DFT results

We ran PET-OMAD-S (machine-learned potential) on anti-Ruddlesden-Popper Sr₄P₂O (I4/mmm, No. 139) (+4.5% biaxial strain in the (001) plane, other dimensions held) and found that its strain energy Es is 38.42 meV/atom and its average in-plane stress (tensile positive) is 4.756 GPa.

We ran HSE06@PBE on NaCl-type lithium hydride and found that its theoretical lowest direct band-gap energy E_dir is 3.976 eV.

We ran rSCAN on Pb₂NbSnO₆ (P4/mmm, No. 123) and found that its average DOS within approximately ±0.2 eV of the Fermi level is 0.360 states/eV per atom.

When CrMn₂AlN (P4/mmm, No. 123) (on the lattice of CrMn2GaN) is calculated with DFT (LDA), the average nearest-neighbor distance ⟨dNN⟩ is 1.999 Å and the mean distance between the aluminum site and the 12 closest atoms is 2.625 Å.

We ran DFT (LDA) on InGa₂Al₂Sb₅ (R3m, No. 160) (remark: doubtful: it includes the strain energy of another functional's geometry) and found that its formation energy per atom is -0.12 eV atom⁻¹.

We ran DFT-PBE on ordered Mg₀.₇₅Hg₀.₂₅ (Pm3̄m, No. 221) (remark: doubtful) and found that its average Fermi velocity is 10.05 10⁵ m/s.

We ran SevenNet-0 (machine-learned potential) on ordered CdS₀.₅Se₀.₅ (P6̄m2, No. 187) (remark: without LO-TO splitting) and found that its maximum zone-center phonon frequency (no LO-TO splitting) is 215 cm⁻¹.

We ran revPBE+D3(BJ) on K₄CdP₂ (R3̄m, No. 166) (+3% uniaxial strain along [0001], other dimensions held) and found that its strain energy Es is 3.691 meV/atom and its uniaxial tensile stress (negative in compression) is 1.183 GPa.

We ran DFT-PBEsol on SnZrO₃ (Pm3̄m, No. 221) (on the lattice of PbZrO3) and found that its average electron effective mass is 0.24 m_e.

We ran DFT-PBEsol on ilmenite-type ZnSnO3 (R-3) and found that its formation energy per atom is -1.61 eV atom⁻¹.

We ran DFT-r2SCAN on MnFeCo₂ (P2/m, No. 10) (+2.4% biaxial strain in the (010) plane) and found that its average DOS within approximately ±0.2 eV of the Fermi level is 0.452 states/eV per atom, its average Fermi velocity is 4.972 10⁵ m/s, its DOS spin polarization near EF is -42.20 % and its maximum atom-resolved spin moment is 3.409 μ_B.

When TiWNi3Al3 (R3m) (+3.6% shear strain between [11-20] and [0001]) is calculated with EAM (force field), the strain energy Es is 0.497 meV/atom and the σ_shear is 0.318 GPa.

When InGaAsSb (R3m, No. 160) (-4.5% biaxial strain in the (0001) plane) is calculated with DFT-PBE, the unit cell dimension a is 4.188 Å, the unit-cell parameter c is 22.32 Å, the D_calc is 5.602 g cm⁻³, the average nearest-neighbor distance ⟨dNN⟩ is 2.607 Å, the shortest As–X distance (X in the first shell) is 2.539 Å and the longest As bond length in the first coordination shell is 2.662 Å.

We ran DFT-PBEsol on Fe₂PtPdNi₄ (Amm2, No. 38) (-1% uniaxial strain along [001]) and found that its volume is 11.9 Å³/atom.

When ordered Cs₀.₈K₀.₂F (C2/m, No. 12) is calculated with DFT-PBE, the theoretical band-gap energy is 5.36 eV.

We ran PET-OMAD-S (machine-learned potential) on Cu₃PS₄ (copper(I) tetrathiophosphate) (P2₁, No. 4) and found that its GH is 22.18 GPa, its modulus of elasticity (Hill average) is 60.83 GPa, its highest Γ-point phonon frequency of the simulation cell is 473.9 cm⁻¹, its E − E(Pmn21 ordering) is 111.5 meV/atom, its isotropic Poisson ratio (VRH) is 0.371 and its longitudinal acoustic velocity (polycrystalline average) is 5.079 km s⁻¹.

We ran DFT-r2SCAN on ordered SnS₀.₅Te₀.₅ (Cm, No. 8) (-3% uniaxial strain along [100]) and found that its strain energy Es is 2.050 meV/atom and its uniaxial tensile stress (negative in compression) is -0.752 GPa.

In the lab, FeBiO3 (R3c) shows an ordered moment of 3.8 μB (for Fe, approximate). When FeBiO₃ (R3c, No. 161) is calculated with PW91 (remark: not the ground state), the average DOS within approximately ±0.2 eV of the Fermi level is 0.605 states/eV per atom, the DOS spin polarization near EF is -64.52 % and the maximum atom-resolved spin moment is 2.764 μ_B.

We ran DFT-PBE on Ga₃Al₃Sb₃Bi₂As (Cm, No. 8) (at 6 GPa) and found that its orientationally averaged effective hole mass (harmonic average) is 0.107 m_e.

When Hf₃WSi₈ (Amm2, No. 38) is calculated with DFT-r2SCAN, the formation energy per atom is -0.36 eV atom⁻¹.

We ran DFT-PBEsol on Ti₂N₂O (Cmc2₁, No. 36) (-3% biaxial strain in the (100) plane) and found that its average electron effective mass is 1.17 m_e.

When NiPd (P3̄m1, No. 164) (-1.5% uniaxial strain along [11-20], other dimensions held) is calculated with EAM (force field), the strain energy Es is 2.376 meV/atom and the uniaxial tensile stress (negative in compression) is -3.946 GPa.

When a sheet of MoReS2Te2 (+2.4% uniaxial strain along a shortest lattice vector) is calculated with DFT-PBEsol, the unit cell dimension a is 3.319 Å, the b is 5.701 Å, the average nearest-neighbor distance ⟨dNN⟩ is 2.484 Å, the geometric thickness (center to center of the outermost atoms) is 3.555 Å, the shortest Mo–X distance (X in the first shell) is 2.400 Å and the longest Mo bond length in the first coordination shell is 2.459 Å.

We ran DFT-PBEsol on RbOH (rubidium hydroxide) (P2₁/m, No. 11) (+1.5% biaxial strain in the (010) plane, other dimensions held) and found that its average electron effective mass is 0.43 m_e.

When MgZr2N3I (P4/mmm) is calculated with DFT-r2SCAN, the compression modulus is 112 GPa.

When Li₂Mg₄PtNi (R3̄m, No. 166) is calculated with r2SCAN+rVV10, the theoretical band-gap energy is 0.00 eV.

Experimentally, KTaO3 (Pm-3m) has a formation enthalpy of -1408 kJ/mol, or -2.919 eV/atom (perovskite, powder, calorimetry). We ran vdW-DF-cx on KTaO₃ (potassium metatantalate) (Pm3̄m, No. 221) (started as R3c) (remark: doubtful: it includes the strain energy of another functional's geometry) and found that its formation energy per atom is -2.84 eV atom⁻¹.

We ran DFT-r2SCAN on ordered Zn₀.₇₅Cd₀.₂₅Te (P6₃mc, No. 186) and found that its orientationally averaged effective hole mass (harmonic average) is 0.266 m_e.

When a two-dimensional crystal of TaSnS₄ is calculated with DFT-PBEsol, the work function φ is 6.00 eV.

We ran DFT-PBEsol on Al₆P₄SbAs (Cm, No. 8) (remark: doubtful) and found that its low-frequency dielectric constant is 11.4.

As measured, Ni0.75Pt0.25 (alloy) has a saturation moment per atom of 0.44 μB. We ran SCAN on Ni₃Pt (P6̄m2, No. 187) and found that its magnetization M is 0.71 μB/atom.

We ran PET-OMat-S (machine-learned potential) on LaAgV₂O₆ (P4/mmm, No. 123) (at 8 GPa) and found that its volume is 11.3 Å³/atom.